Simulation summary

Ga4P3N [P-43m]; DFT-PBEsol; near-Fermi-level density of states (DOS, window half-width ≈ 0.4 eV) 0.045 states/eV per atom
SnGe2STe2 [Cm], (010) slab, film thickness 8.4 Å; DFT (LDA); ionization potential (IP) 4.98 eV
cobalt (Co), (111)-oriented film, with a thickness of about 10 Å; vdW-DF; E_vac − E_F 4.88 eV
ordered LiTa0.5Nb0.5O3 [R3], Mo replacing Nb, 1/4 substitution; hybrid DFT (HSE06); calculated largest energy gap near the Fermi level 3.136 eV; calculated ε(lowest unoccupied) − ε(highest occupied) 0.000 eV; net spin magnetisation per cell 1 μB; largest local magnetic moment (spin contribution) 0.497 μB
Si2SnC [P31m]; PET-MAD-S 1.6 (machine-learned potential); ΔE_f 0.36 eV/atom
GeSb2Se2Te2, Bi replacing Te (site 1 of 2) in a sheet, 1/8 substitution; HSEsol (remark: doubtful); net spin magnetisation per cell 0.966 μB
Zr2Ti2CN3 [R-3m], H substituting for N (next to 3 Ti and 3 Zr), 1 in 12; DFT (r2SCAN); length of lattice vector a 3.150 Å; lattice constant c 30.75 Å; average distance from the dopant site to its 6 nearest neighbors 2.284 Å; change in cell volume per atom 0.008 %
WCu2P2Cl2 [Fmm2], freestanding sheet, thickness 1 layer; PBE+D3(BJ); directionally averaged hole effective mass (harmonic mean) 2.727 m0
ordered Mg0.5Zn0.5O [P3m1], (11-20) slab, film thickness 9.8 Å; DFT-PBEsol; conduction band minimum below the vacuum level 3.71 eV
AlCuRhNi [Pmm2]; DFT-PBE; calculated energy band gap 0.00 eV
α-quartz silica [P3_221]; DFT (r2SCAN); volume 12.6 A^3/atom; vs experiment: volume 12.62 Å³/atom (diffraction)
W3NbC4 [Imm2]; DFT-PBE; ΔE_f -0.20 eV/atom
TaRu2Al [P4/mmm], Sn substituting for Al, 1 in 8; DFT-PBE; length of lattice vector a 3.129 Å; lattice constant c 6.131 Å; average distance from the dopant site to its 8 nearest neighbors 2.712 Å; change in cell volume per atom 1.316 %
BiSbTe3 [P21/m], sheet, 2 layers; r²SCAN+D3(BJ); ionization potential (IP) 4.89 eV
cubic CoZrF6 [Fm-3m]; hybrid DFT (HSE06); largest local magnetic moment (spin contribution) 2.683 μB
silver chloride (AgCl), (001)-oriented film, with a thickness of about 11 Å; DFT-PBEsol; length of lattice vector a 3.850 Å; mean nearest-neighbour (NN) spacing 2.692 Å; thickness d from the bottommost to the topmost atom 8.349 Å
SnPbI4 [P2/m], freestanding sheet, 3-layer; HSE06@PBE (remark: doubtful: the step to a band edge, which was taken from another method's bands, may not hold here); ionization potential (IP) 6.25 eV
CoAg2Cu [C2/m], (010) surface, 8.0 Å film; DFT-PBEsol; surface energy 1.31 J m-2
ordered W0.5Mo0.5SSe [Pm], freestanding sheet, 2-layer; rev-vdW-DF2; calculated E_g^dir 0.944 eV; vs experiment: W0.5Mo0.5SSe (alloy, P63/mmc): optical gap 1.74 eV (nanostructure, UV-Vis absorbance)
R-niobium pentoxide, (110) slab, film thickness 11.0 Å; HSE06@PBE; calculated E_g^dir 4.465 eV; vs experiment: bulk Nb2O5 (orthorhombic, Pbam): band gap 3.5 eV
ordered Sn0.5Ge0.5S2 [P3m1]; PBE+D3(BJ); ΔE_f -0.44 eV/atom
ferroelectric lithium tantalate, neutral antisite Ta on the Li sublattice, 40-site supercell, all Δμ = 0 relative to the elemental phases; DFT (LDA) (remark: doubtful: it includes the strain energy of another functional's geometry); ΔE_f 3.46 eV
PdTeSe [P3m1], (11-20) slab, film thickness 5.9 Å; DFT-PBEsol; mean nearest-neighbour (NN) spacing 2.519 Å; slab thickness between the outermost nuclei 3.728 Å; shortest interatomic contact 2.432 Å
SnGe2O6 [C2], Bi replacing Sn, 1/4 substitution; DFT-PBEsol; net spin magnetisation per cell 1 μB; largest local magnetic moment (spin contribution) 0.172 μB
CdIn2SnO6 [P-3m1], Hg substituting for In, 12.5% Hg; HSEsol (remark: doubtful); net spin magnetisation per cell 1 μB; largest local magnetic moment (spin contribution) 0.258 μB
Al2NP [P3m1], Hg replacing Al (3-fold site), 1 in every 18, with -0.5% equibiaxial strain parallel to (0001) in the ordered crystal's frame; PET-OMat-S (machine-learned potential); energy of substitution 2.34 eV
WZrC [P3m1]; SevenNet-l3i5 (machine-learned potential); volume 14.6 A^3/atom
ScGaAl2N4 [Pm], neutral N vacancy (next to 1 Al, 2 Ga and 1 Sc), 32-atom cell, from the pure elements; DFT (LDA) (remark: doubtful: it includes the strain energy of another functional's geometry); ΔE_f 4.09 eV
SnHfGe2 [R3m], (11-20) surface, 4.3 Å film; DFT-PBE (remark: doubtful: the cells may differ in a second way, such as a distortion that only some of them made, so their differences needn't come from the stated change); mean nearest-neighbour (NN) spacing 2.744 Å; slab thickness between the outermost nuclei 2.617 Å; shortest interatomic contact 2.677 Å
ordered Ga0.2Al0.8P [R3m], (11-20) slab, film thickness 5.8 Å; DFT-PBEsol; mean nearest-neighbour (NN) spacing 2.340 Å; slab thickness between the outermost nuclei 4.263 Å; shortest interatomic contact 2.317 Å
ordered In0.4Ga0.4Al0.2As [R3m], (11-20) slab, film thickness 8.3 Å; DFT (LDA) (remark: doubtful: it includes the strain energy of another functional's geometry); surface energy 0.69 J m-2
SnPbGe2 [P-4m2], P substituting for Ge, 6.25% P; DFT-PBE; near-Fermi-level density of states (DOS, window half-width ≈ 0.4 eV) 0.150 states/eV per atom